First-principles data

With DFT (PBE), we obtain for V2Ta3Si3C (P63/mcm) an average volume per atom of 13.5 A^3/atom.
With r2SCAN meta-GGA, we obtain for Hf4CoP (P321) a magnetization M of 0.00 Bohr magnetons per atom.
Calculations on BaNaAs (P-62m) with r²SCAN+rVV10 yield a magnetization M of 0.00 Bohr magnetons per atom.
With HSE06+D3, we obtain for Ta2PdS6 (C2/m) a computed bandgap energy of 0.19 eV. In the lab, Ta2PdS6 (C2/m) shows a band gap of 0.82 eV (nanostructure, 3 layers).